DFT results

Task: estimate the r²SCAN result for Al3Fe5 [Im-3m] ((001) plane strained biaxially by +2%) (remark: doubtful).
Answer: volume per atom 12.2 A^3/atom

Q: What does PBEsol give for AlCoRuTi [Pmmm]?
A: The electronic density of states near the Fermi level (within about 0.2 eV) is 0.166 states/eV per atom, the mean Fermi speed is 3.149 10⁵ m/s, the G_H is 119.8 GPa, the VRH-averaged elastic modulus E is 303.0 GPa, the Poisson's ratio ν_H in the Hill approximation is 0.265 and the longitudinal wave velocity of the polycrystalline aggregate is 7.016 km/s.

Q: What does HSE06 give for Nb2MoO8 [Cmm2]?
A: The calculated band-gap energy is 2.51 eV.

Q: What does r²SCAN give for NiRuVSi3 [Pmm2]?
A: The calculated band-gap energy is 0.00 eV.

Task: estimate the PBEsol result for GaCuU [P6_3/mmc].
Answer: a 4.577 Å, lattice parameter c 5.526 Å, calculated density 12.30 g/cm3 and average nearest-neighbor distance 2.683 Å

Task: estimate the HSE06 result for Ruddlesden–Popper Ti2Sr3O7 [I4/mmm] ((100) plane strained biaxially by +0.75%).
Answer: lattice parameter c 20.47 Å, calculated density 5.016 g/cm3, average nearest-neighbor distance 2.115 Å, minimum distance from Sr to its nearest neighbors 2.522 Å, largest Sr–ligand distance in the first coordination shell 2.778 Å and out-of-plane strain ε_⊥ for the (100) orientation -0.438 %
As measured, unstrained Ti2Sr3O7 (Ruddlesden-Popper, I4/mmm) has a = 3.9, c = 20.4 Å.

Task: estimate the r²SCAN result for silver thiophosphate (Ag3PS4) [Pmn2_1] (uniaxially strained by -1.2% along [010]).
Answer: calculated minimum direct energy gap 1.549 eV
When unstrained Ag3PS4 (Pmn21) is measured, the band gap is 2.43 eV (powder, diffuse reflectance).

Task: estimate the PBEsol result for Mg3Zn4Se7 [R3m].
Answer: volume per atom 23.9 A^3/atom

Q: What does DD-PBE0 give for C10H10Cl4N2Pt [C2/m]?
A: The calculated band-gap energy is 3.00 eV.

Task: estimate the rVV10 result for Co2Ag2In3Sb3 [P3m1] (uniaxially strained by -2.4% along [1-100]).
Answer: electronic density of states near the Fermi level (within about 0.2 eV) 0.547 states/eV per atom

Q: What does GAM give for Ga2B4N3P3 [P3m1]?
A: The electronic density of states near the Fermi level (within about 0.4 eV) is 0.121 states/eV per atom.

Task: estimate the r²SCAN result for Fe3B2 [P4/mbm] (at p = 6 GPa).
Answer: magnetization M 1.33 μB/atom

Task: estimate the r²SCAN result for Sn2PdNi2 [P3m1].
Answer: electronic density of states near the Fermi level (within about 0.2 eV) 0.432 states/eV per atom

Q: What does r²SCAN give for triclinic silver dimolybdate?
A: The Debye characteristic temperature from elastic data is 258.1 K.

Task: estimate the optPBE-vdW result for Pb2HfBaO6 [P4mm] (remark: doubtful).
Answer: hole effective mass m_h* harmonically averaged over directions 1.902 m₀

Q: What does rev-vdW-DF2 give for Sn6Pb2Se7S [Cm] ((010) plane strained biaxially by -2%)?
A: The hole effective mass m_h* harmonically averaged over directions is 0.114 m₀, the strain-induced change in total energy is 4.022 meV/atom and the average in-plane normal stress (+ tensile, − compressive) is -1.196 GPa.

Task: estimate the HSE06 result for In2SrBa2As4 [C2/m] ((001) plane strained biaxially by +1.6%).
Answer: a 17.02 Å, unit cell dimension b 4.422 Å, lattice parameter c 7.826 Å, calculated density 5.316 g/cm3, average nearest-neighbor distance 2.861 Å and minimum distance from In to its nearest neighbors 2.602 Å

Q: What does HSE06 give for SnSb3 [Pmm2]?
A: The volume per atom is 29.2 A^3/atom.

Q: What does PBEsol give for Al5NiIrRu3 [P4mm]?
A: The compression modulus is 214 GPa.

Q: What does r²SCAN give for Al4Mo3 [I4/mmm] (lattice parameters set to Fe3Al4 values)?
A: The electronic density of states near the Fermi level (within about 0.2 eV) is 0.597 states/eV per atom, the G_H is 106.4 GPa, the VRH-averaged elastic modulus E is 285.2 GPa, the elastic stiffness constant C11 is 355.0 GPa, the elastic stiffness constant C12 is 296.6 GPa and the elastic stiffness constant C13 is 230.9 GPa.

Q: What does PET-OMat-S (machine-learned potential) give for AlRu5W4 [P4/mmm]?
A: The compression modulus is 273 GPa.

Q: What does PBEsol give for BiScO3 [P-3m1]?
A: The volume per atom is 13.1 A^3/atom.
When BiScO3 (C2) is measured, the volume is 13.73 Å³/atom (diffraction).

Q: What does LDA+U+SOC give for GdRbTe2 [R-3m] (lattice parameters set to RbCeTe2 values)?
A: The max. atomic spin moment m_s is 6.852 μB and the maximum absolute local orbital moment is 0.012 μB.

Q: What does HSE06 give for Nb2Ru3Sn2 [R3m]?
A: The calculated band-gap energy is 0.74 eV.